Simulation summary

Task: estimate the r²SCAN+SOC result for NaLaHf2O6 [P4/mmm] (at 12 GPa).
Answer: cell volume per atom 12.9 Å^3/atom

Task: estimate the SevenNet-0 (machine-learned potential) result for cubic InS [#225] (at 1 GPa).
Answer: cell volume per atom 23.2 Å^3/atom
Measurements on InS (Pnnm) at ambient pressure find a volume of 23.29 Å³/atom (diffraction).

Task: estimate the PBEsol+D3(BJ) result for cubic SSeZn2 [#216].
Answer: calculated band gap 1.74 eV

Q: What does optB88-vdW give for a sheet of GeBi2Te4 (+3% biaxial strain in its plane) (remark: doubtful)?
A: The E_vac − E_VBM is 4.98 eV.

Task: estimate the DFT (PBE) result for cubic BaO3Zr (+2% biaxial strain in the (111) plane).
Answer: unit-cell parameter a 4.262 Å, density ρ 5.934 g/cm³, avg. NN distance rNN 2.301 Å, min. Zr–1NN distance 2.131 Å, longest Zr bond length in the first coordination shell 2.131 Å and lattice strain perpendicular to the (111) planes -1.319 %
In experiments on unstrained BaO3Zr (Pm-3m), the density is 6.26 g/cm³ (pycnometry). In experiments on unstrained BaO3Zr (cubic perovskite, Pm-3m), a = 4.193 Å.

Task: estimate the DFT (PBEsol) result for orthorhombic Co2FePt [#25] (+2.4% uniaxial strain along [010]).
Answer: unit-cell parameter a 2.606 Å, b lattice parameter 4.238 Å, c 4.377 Å, density ρ 12.67 g/cm³, avg. NN distance rNN 2.506 Å and min. Fe–1NN distance 2.476 Å

Q: What does MACE-MPA-0 (machine-learned potential) give for orthorhombic Ba2BiNbO6 [#25] (remark: without LO-TO splitting)?
A: The maximum zone-center phonon frequency (no LO-TO splitting) is 705 cm⁻¹.

Task: estimate the r²SCAN+D3(BJ) result for rhombohedral CsH2Rb [#166] (remark: doubtful).
Answer: direction-averaged hole mass mh (harmonic mean) 0.807 m_e

Task: estimate the SevenNet-l3i5 (machine-learned potential) result for BaReO3 [P63/mmc] (remark: doubtful: it relaxed to a cell whose proportions differ from the given one's by over 8%).
Answer: cell volume per atom 15.5 Å^3/atom

Task: estimate the DFT (PBEsol) result for monoclinic Hf3N6TaTi2 [#12].
Answer: density of states N(E) averaged over approximately EF ± 0.4 eV 0.408 states/eV per atom

Q: What does DFT (r2SCAN) give for hexagonal CO3Rb2 [#193]?
A: The calculated band gap is 4.50 eV.

Task: estimate the PBE+U result for Cd3Fe3VO8 [C2/m].
Answer: cell volume per atom 12.6 Å^3/atom

Q: What does DFT (PBEsol) give for orthorhombic FeLi2O3 [#36]?
A: The longest Li bond length in the first coordination shell is 2.013 Å.

Task: estimate the rVV10 result for cubic CuSe [#225] (remark: doubtful: it includes the strain energy of another functional's geometry).
Answer: relative energy vs. the P63/mmc polymorph 81.61 meV/atom

Task: estimate the r²SCAN+rVV10 result for tetragonal CoRuSi4 [#123].
Answer: density of states N(E) averaged over approximately EF ± 0.2 eV 0.366 states/eV per atom

Task: estimate the hybrid DFT (HSE06) result for monoclinic CNTh [#12] (-1% biaxial strain in the (100) plane).
Answer: calculated smallest direct gap 2.747 eV

Q: What does SCAN give for orthorhombic AuSbSn8 [#21] (-0.8% biaxial strain in the (001) plane) (remark: doubtful: the k-mesh, or the interpolation on it, may be too coarse)?
A: The density of states N(E) averaged over approximately EF ± 0.2 eV is 0.498 states/eV per atom.

Q: What does DFT (PBE) give for tetragonal O6PbSr2Ti [#123]?
A: The bulk modulus is 126 GPa.

Task: estimate the PET-MAD-S 1.6 (machine-learned potential) result for SiGe [P63/mmc].
Answer: cell volume per atom 17.7 Å^3/atom

Q: What does GW (G0W0@PBE) give for B3 OZn?
A: The calculated band gap is 1.72 eV.
Experiment gives OZn (F-43m) a band gap of 3.27 eV (zinc blende).

Task: estimate the DFT (PBE) result for an isolated sheet of GaTe.
Answer: E_vac − E_VBM 5.27 eV

Task: estimate the hybrid DFT (HSE06) result for monoclinic GeMgN2 [#14] (-1% biaxial strain in the (010) plane).
Answer: calculated band gap 3.78 eV
Experiment gives GeMgN2 (Pna21) a band gap of 4.28 eV (film, optical transmittance).

Q: What does DFT (PBEsol) give for cubic CO2 [#198]?
A: The cell volume per atom is 11.4 Å^3/atom.
In the lab, CO2 (Pa-3) shows a volume of 14.82 Å³/atom (150 K, diffraction).

Q: What does DFT (PBEsol) give for ScPtAgGa [F-43m]?
A: The density ρ is 10.69 g/cm³, the avg. NN distance rNN is 2.762 Å, the unit-cell parameter a is 6.379 Å and the ⟨d⟩ from the Sc site to its 8 NNs is 2.762 Å.

Task: estimate the DFT (PBE) result for TaMoN2 [P-6].
Answer: ΔHf -0.61 eV per atom

Q: What does DFT (PBEsol) give for Ti2HfCN2 [P3m1] (+1.2% biaxial strain in the (0001) plane)?
A: The cell volume per atom is 10.4 Å^3/atom.

Task: estimate the SevenNet-l3i5+D3(BJ) (machine-learned potential) result for Cu2InAlO4 [P-3m1].
Answer: cell volume per atom 11.9 Å^3/atom

Q: What does MACE-MPA-0 (machine-learned potential) give for tetragonal AlCuMnZn [#99] (at 8 GPa)?
A: The cell volume per atom is 12.5 Å^3/atom.

Task: estimate the PBE+D3(BJ) result for W4S3Se5 [P3m1] (P3m1 order with 15% unlike pairs).
Answer: cell volume per atom 18.9 Å^3/atom

Task: estimate the DFT (PBEsol) result for Al3P2As [P3m1] (remark: without LO-TO splitting).
Answer: maximum zone-center phonon frequency (no LO-TO splitting) 434 cm⁻¹

Task: estimate the hybrid DFT (HSE06) result for tetragonal O6Pb2TiZr [#99] (remark: doubtful: differences from other cells or methods may come from unequal k-meshes, smearings or other settings).
Answer: calculated smallest direct gap 3.912 eV

Q: What does DFT (r2SCAN) give for a sheet of WMoSe4 (remark: without LO-TO splitting)?
A: The maximum zone-center phonon frequency (no LO-TO splitting) is 342 cm⁻¹.